Calculated properties

| crystal | space group | system | functional | remark | result | experiment |
|---|---|---|---|---|---|---|
| WMoS4 | No. 187 | neutral point defect W(Mo), calculated in a cell of 24 atoms | PBE+D3(BJ) | - | mean outward shift of the defect site's first shell of neighbours 0.001 Å; largest shift of a host atom 0.005 Å | - |
| Mo2SeS3 | No. 8 | 2D sheet, 1-layer | PBE+D3(BJ) | - | mean distance to the nearest neighbour 2.421 Å; height between the outermost atoms 3.463 Å; lattice constant a 6.362 Å; lattice constant b 11.02 Å | - |
| MnAuZn2 | No. 123 | - | DFT (LDA) | - | net moment 0.65 μB per atom | - |
| rock-salt RbBr | Fm-3m | (110) surface, 9.9 Å film | DFT (PBE) | - | ionization potential 5.48 eV | - |
| SnSi3O8 | No. 71 | neutral point defect V(Si) (site 1 of 2), 36-atom supercell, elemental reference states | DFT (PBEsol) | - | defect formation energy 13.76 eV | - |
| PbBr2 | No. 164 | 2D sheet, 3L | PBE0@PBE | - | calculated smallest direct gap 4.217 eV | bulk PbBr2 (Pnma): optical gap = 3.97 eV (8 K, polarized reflectance) |
| Li3Ga2 | No. 166 | (0001) slab, film thickness 9.2 Å | r²SCAN+D3(BJ) | - | density of states within about 0.2 eV of the Fermi level 0.428 states/eV per atom | - |
| Na5C3N6 | Im-3m | - | DFT (PBE) | - | lattice constant a 7.264 Å | - |
| orthorhombic MnP | No. 62 | (001) slab, film thickness 5.9 Å | DFT (PBEsol) | - | net moment 1.02 μB per atom | - |
| NiAs-type TiAs | No. 194 | (11-20) slab, film thickness 3.6 Å | DFT (LDA) | doubtful: it includes the strain energy of another functional's geometry | surface energy 1.21 J/m² | - |
| Si9Ge3N16 | P1 | neutral Si vacancy (site 7 of 9), 28-atom cell, from the pure elements | MACE-MPA-0 (machine-learned potential) | - | defect formation energy 11.56 eV | - |
| GaSe | - | sheet, under +2% of biaxial strain in its plane | DFT (PBEsol) | - | lattice constant a 3.827 Å; height between the outermost atoms 4.739 Å | - |
| Al3P2As | No. 44 | (010) slab, film thickness 17.6 Å | PW91 | - | calculated smallest direct gap 1.581 eV | - |
| CdHgS2 | P3m1 | Cl substituting for S (next to 1 Cd and 3 Hg), 1 in 18 | PET-OMat-S (machine-learned potential) | - | substitution energy -0.83 eV | - |
| InGaNAs | No. 156 | - | DFT (PBE) | - | volume 19.7 Å³ per atom | - |
| C | No. 166 | 2D sheet, 2L | r²SCAN+rVV10 | - | cleavage energy 0.39 J/m² | - |
| InGaS2 | R3m | sheet, 1 layer | HSE06@PBE | doubtful | ionization potential 7.06 eV | - |
| Ti2VCN2 | No. 71 | (010) slab, film thickness 6.2 Å | DFT (LDA) | - | work function 3.83 eV | - |
| HfZrS3Te | No. 8 | 2D sheet, 2L | DFT (PBE) | doubtful | work function 5.06 eV | - |
| matlockite (PbFCl) | P4/nmm | neutral Pb interstitial, 24-atom cell | HSE06@PBE | - | calculated widest gap near the Fermi level 1.267 eV | undoped PbFCl (P4/nmm): optical gap = 4.59 eV (single crystal, transmission edge) |
| TaSTe | No. 160 | - | optB86b-vdW | - | density of states within about 0.2 eV of the Fermi level 0.899 states/eV per atom; mean Fermi velocity 2.328 10⁵ m/s | - |
| ZrTiSi4 | No. 38 | (010) slab, film thickness 3.6 Å | DFT (PBE) | doubtful: it includes the strain energy of another functional's geometry | surface energy 2.03 J/m² | - |
| HfSe2 | No. 194 | - | LDA (VWN) | doubtful | density of states within about 0.2 eV of the Fermi level 0.187 states/eV per atom | - |
| anatase TiO2 | - | (110) slab, film thickness 4.0 Å | hybrid DFT (HSE06) | - | electron affinity 3.54 eV | TiO2 (anatase, I41/amd): electron affinity = 3.9 eV |
| MnFeNi | P3m1 | (11-20) surface, 3.6 Å film | DFT (PBEsol) | doubtful | work function 4.55 eV | - |
| YVS6 | Pm | - | DFT (r2SCAN) | - | calculated band gap 0.00 eV | - |
| Al2Cu | No. 164 | (10-10) slab, film thickness 9.8 Å | DFT (PBEsol) | - | mean distance to the nearest neighbour 2.471 Å; distance between the film's outermost nuclei 8.424 Å; shortest distance between two atoms 2.441 Å | - |
| Li2IrReO6 | No. 148 | (11-20) slab, film thickness 7.7 Å | DFT (PBE) | - | surface energy 1.20 J/m² | - |
| Li2TaNbO6 | R3 | Zr substituting for Nb, 1 in 4 | DFT (PBEsol) | doubtful: it includes the strain energy of another functional's geometry | substitution energy 0.80 eV | - |
| TaNb2Si6 | No. 21 | - | BLYP | - | density of states within about 0.4 eV of the Fermi level 0.313 states/eV per atom | - |
| CsCl-type ScAg | - | (110) slab, film thickness 4.8 Å | PW91 | - | density of states within about 0.2 eV of the Fermi level 1.270 states/eV per atom | - |
| MgTaNbO6 | P42nm | neutral O vacancy (site 2 of 3), 36-atom cell | DFT (r2SCAN) | doubtful: the moment doesn't fit the electron count, so bands are partly filled on this k-mesh | net spin moment of the cell 0.995 μB; largest spin moment on one atom 0.192 μB | - |